First-principles data

Within DFT-LDA, tetragonal Mg5S4Te (I-4m2, No. 119) (+1.5% biaxial strain in the (001) plane) is found to have a volume of 24 Å³ per atom.
Within DFT (PBEsol), monoclinic TaLuO4 (P2/c, No. 13) (+1.6% uniaxial strain along [010]) is found to have a volume of 12 Å³ per atom. When unstrained TaLuO4 (P2/c) is measured, the volume is 11.92 Å³/atom (diffraction).
Within DFT (r2SCAN), Ba2V2Se2OF2 (I4/mmm) (remark: not the ground state) is found to have a volume of 19 Å³ per atom.
Within hybrid DFT (HSE06), BaRh2Sn (R-3m) is found to have a volume of 25 Å³ per atom.
orthorhombic AlIn4P4Sb (Imm2, No. 44) (+1.5% uniaxial strain along [010]) was studied in GFN1-xTB (tight binding), where its volume equals 27 Å³ per atom.
ZrHfNbN3 (P3m1) (-0.75% biaxial strain in the (0001) plane) was studied in optPBE-vdW, where its volume equals 12 Å³ per atom.
orthorhombic Ag2Ca (Imma, No. 74) (-3% biaxial strain in the (010) plane) was studied in r²SCAN+D3(BJ)-ATM, where its volume equals 22 Å³ per atom. Experimentally, unstrained Ag2Ca (Imma) has a volume of 23.05 Å³/atom (diffraction).
Within HSE12, rhombohedral Al2GaBAs4 (R3m, No. 160) is found to have a volume of 21 Å³ per atom.
Within PET-OMAD-S (machine-learned potential), rock-salt SnAs (at 1 GPa) is found to have a volume of 23 Å³ per atom.
Within MACE-MPA-0 (machine-learned potential), VCo (Pm-3m) is found to have a volume of 12 Å³ per atom.
Ga2Al2N3P (Cmm2) (+0.5% biaxial strain in the (001) plane) was studied in PET-MAD-S 1.6 (machine-learned potential), where its volume equals 13 Å³ per atom.
rhombohedral ZnSc2O4 (R3m, No. 160) (at 8 GPa) was studied in rigid-ion Morse (force field), where its volume equals 12 Å³ per atom.
KMgBi (P4/nmm) (at 8 GPa) was studied in DFT (r2SCAN), where its volume equals 27 Å³ per atom.
tetragonal AlIn2Hf (I-4m2, No. 119) was studied in PET-OMat-S (machine-learned potential), where its volume equals 21 Å³ per atom.
rock-salt CdO was studied in TM, where its volume equals 13 Å³ per atom. In the lab, it shows a volume of 12.95 Å³/atom (diffraction).
cubic Ir3Ru (Pm-3m, No. 221) was studied in BLYP, where its volume equals 15 Å³ per atom.